compound; space group; case; method; remark; result; observed
delafossite PdCoO2; -; -; PBEsol; doubtful; density of states within about 0.2 eV of the Fermi level 0.177 states/eV per atom; -
AuNiO2; P63/mmc; uniaxial [1-100] strain of -3%; PBEsol; -; "density of states within about 0.2 eV of the Fermi level 0.537 states/eV per atom; spin polarisation near the Fermi level 55.26 %; largest spin moment on one atom 0.599 μB; energy relative to the unstrained cell 4.509 meV/atom; uniaxial stress, positive in tension -4.351 GPa"; -
ZrTiN2; R-3m; -; PBE; -; "density of states within about 0.2 eV of the Fermi level 0.409 states/eV per atom; mean Fermi velocity 6.477 10⁵ m/s; energy relative to the C2/m structure -4.63 meV/atom"; -
PdAu; R-3m; -; SCAN; -; "density of states within about 0.2 eV of the Fermi level 0.604 states/eV per atom; mean Fermi velocity 5.405 10⁵ m/s"; -
WMoN2; P-3m1; (0001) in-plane biaxial strain of -0.5%; PBE; -; "density of states within about 0.2 eV of the Fermi level 0.450 states/eV per atom; mean Fermi velocity 7.228 10⁵ m/s; energy relative to the unstrained cell 1.090 meV/atom; mean in-plane stress, positive in tension -3.377 GPa"; -
SrAg2Si2; I4/mmm; -; r²SCAN; -; density of states within about 0.2 eV of the Fermi level 0.280 states/eV per atom; -
Sc2SeTe2; R-3m; -; PBE+D3(BJ); -; density of states within about 0.2 eV of the Fermi level 0.113 states/eV per atom; -
IrCu2Al; R3m; at 7.5 GPa; r2SCAN+rVV10; -; density of states within about 0.2 eV of the Fermi level 0.415 states/eV per atom; -
AuMg4As3; P-6m2; -; LDA; -; density of states within about 0.2 eV of the Fermi level 0.297 states/eV per atom; -
Hf4WSi5; R-3m; -; rev-vdW-DF2; doubtful; density of states within about 0.2 eV of the Fermi level 0.262 states/eV per atom; -
ZrTa4C5; C2/m; -; r²SCAN; -; density of states within about 0.2 eV of the Fermi level 0.266 states/eV per atom; -
VCr2N3; R32; in the VW2N3 lattice; PBE; -; "density of states within about 0.2 eV of the Fermi level 0.568 states/eV per atom; spin polarisation near the Fermi level 48.22 %; largest spin moment on one atom 0.947 μB; Drude plasma energy (mean over directions) 2.763 eV; Drude plasma energy (in the basal plane) 2.700 eV; Drude plasma energy (along c) 2.885 eV"; -
α-CsCrCl3; P63/mmc; NM calculation; PBEsol; -; density of states within about 0.2 eV of the Fermi level 1.977 states/eV per atom; -
Cu3Sn; P63/mmc; -; r2SCAN+D3(BJ); -; "density of states within about 0.2 eV of the Fermi level 0.243 states/eV per atom; shear modulus (Hill average) 51.68 GPa; Young's modulus (Hill average) 137.4 GPa; energy relative to the Pmmn structure -5.62 meV/atom; Poisson's ratio (Hill average) 0.330; longitudinal speed of sound in a polycrystal 4.661 km/s"; "Cu3Sn (Cmcm): Young's modulus = 108.3 GPa (polycrystal, static compression test); Cu3Sn (Pmmn): shear modulus = 41.69 GPa (293 K, from Young's modulus and Poisson's ratio measured in compression); Cu3Sn (phase not stated): Poisson's ratio = 0.299 (298 K)"
HfBiCl; -; 2D sheet, biaxial in-plane strain ε = +2%; PW91; -; "density of states within about 0.2 eV of the Fermi level 0.602 states/eV per atom; mean in-plane stress, positive in tension 1.820 N/m"; -
DyFePt4; P-6m2; -; PBEsol; -; "density of states within about 0.2 eV of the Fermi level 1.692 states/eV per atom; spin polarisation near the Fermi level -56.21 %; largest spin moment on one atom 4.574 μB"; -